Simulation summary

We ran PBEsol on Pt2Ni2CuRu3 in Fmmm and found that its calculated band gap is 0.00 eV. When PbTa2O6 in C2/m is calculated with r²SCAN, the static dielectric constant is 26.9. As measured, PbTa2O6 (orthorhombic) has a static permittivity of 300 (ceramic, 298 K, small-signal, approximate). When Te2AsPSe in C2/m is calculated with B1WC, the calculated band gap is 0.79 eV. We ran PBEsol on AcLaTl2Se2S2 in P2/m (+1.5% shear strain between [010] and [100]) and found that its lowest optical phonon at the zone centre (negative if imaginary) is 18.57 cm⁻¹, its mean electronic relative permittivity is 7.476 and its long-wavelength refractive index (mean over directions) is 2.734. We ran HISS on RuPdInGa in Pmmm and found that its calculated band gap is 0.00 eV. When rhombohedral AgNO3 (silver(I) nitrate) in No. 167 is calculated with PBEsol, the energy relative to the R3c structure is -0.060 meV/atom. We ran PET-OMat-S (machine-learned potential) on AgHg2Cu3 in P-3m1 and found that its bulk modulus is 98 GPa. We ran LDA on hexagonal MgSnSe2 in No. 186 (uniaxial [1-100] strain of +1.6%) (remark: doubtful: the differences between the cells may be largely numerical noise or rounding; without LO-TO splitting) and found that its highest zone-center phonon frequency is 323 cm⁻¹. When tetragonal MgIn2Se4 (magnesium indium selenide) in No. 121 (biaxially strained by +1.6% in the (110) plane) is calculated with HSE06, the lowest optical phonon at the zone centre (negative if imaginary) is 65.46 cm⁻¹. We ran LDA on Ag2GaSn in P4/mmm and found that its density of states within about 0.2 eV of the Fermi level is 0.306 states/eV per atom, its mean Fermi velocity is 12.06 10⁵ m/s, its elastic constant C11 is 110.6 GPa, its elastic constant C12 is 72.90 GPa, its elastic constant C13 is 77.93 GPa and its elastic constant C33 is 126.9 GPa. When FrKBrCl in P2/m is calculated with PBEsol, the formation energy is -1.87 eV per atom. When trigonal Th2NAsO in No. 156 is calculated with LDA, the volume is 19.1 Å³ per atom. When tetragonal GaAuTe2 in No. 122 is calculated with PBEsol+SOC, the lowest optical phonon at the zone centre (negative if imaginary) is 26.58 cm⁻¹. We ran evGW0@PBEsol on tetragonal AuCs5O2Se in No. 123 (with the lattice vectors of Cs5AuO2Te) and found that its calculated smallest direct gap is 2.538 eV. We ran HSE06 on monoclinic ZnNaRbO2 in No. 15 and found that its lowest optical phonon at the zone centre (negative if imaginary) is 56.04 cm⁻¹. When trigonal Zn3Ga3Si2TaO14 in No. 150 is calculated with PBEsol, the calculated band gap is 2.68 eV. When cubic Rh2Sb in No. 225 is calculated with PBEsol, the elastic constant C44 is 52.64 GPa, the Poisson's ratio (Hill average) is 0.358, the longitudinal speed of sound in a polycrystal is 5.019 km/s, the transverse speed of sound in a polycrystal is 2.359 km/s and the elastic Debye temperature is 303.5 K. We ran r²SCAN on tetragonal AlMn2 in No. 140 (remark: not the ground state; doubtful) and found that its lowest optical phonon at the zone centre (negative if imaginary) is 142.5 cm⁻¹. When L12 SnPt3 in No. 221 (biaxially strained by +1% in the (111) plane) is calculated with HSE06, the volume is 16.3 Å³ per atom. Experimentally, unstrained SnPt3 (Pm-3m) has a volume of 16.00 Å³/atom (diffraction). We ran HSE06 on trigonal Os2SrO6 in No. 162 and found that its formation energy is -1.33 eV per atom. When trigonal LaCaNaCl6 in No. 143 is calculated with r²SCAN, the lowest optical phonon at the zone centre (negative if imaginary) is 63.84 cm⁻¹. We ran HSEsol on trigonal In2Zr3Hf in No. 164 and found that its density of states within about 0.2 eV of the Fermi level is 0.830 states/eV per atom. We ran HISS on trigonal Zr2Hf2S3Se5 in No. 156 (biaxially strained by +3% in the (0001) plane) and found that its calculated band gap is 1.59 eV. When trigonal Al2Ga2PSb3 in No. 156 is calculated with r²SCAN (remark: without LO-TO splitting), the highest zone-center phonon frequency is 415 cm⁻¹. We ran rVV10 on ZrVSe4 in C2/m and found that its lowest optical phonon at the zone centre (negative if imaginary) is 68.89 cm⁻¹. We ran vdW-DF2 on tetragonal Ga3PtSr in No. 107 and found that its density of states within about 0.2 eV of the Fermi level is 0.501 states/eV per atom. When hexagonal ZrAlSiN in No. 186 (with the lattice vectors of AlTiSiN) is calculated with r²SCAN, the resistivity at 300 K is 47.2 μΩ cm. We ran rVV10 on orthorhombic ScLuTe2BrCl in No. 25 and found that its formation energy is -1.63 eV per atom. When tetragonal Ni2ZrSi2 in No. 139 (biaxially strained by +1.2% in the (001) plane) is calculated with LDA, the calculated band gap is 0.00 eV. When orthorhombic AlTlCaS4 in No. 63 is calculated with PBEsol (remark: without LO-TO splitting), the highest zone-center phonon frequency is 467 cm⁻¹. When tetragonal BiSO in No. 139 is calculated with HSE06, the calculated band gap is 1.12 eV. When orthorhombic VRb2Cl3F in No. 71 (uniaxial [001] strain of +2.4%) is calculated with HSE06 (remark: not the ground state), the lowest optical phonon at the zone centre (negative if imaginary) is 47.73 cm⁻¹.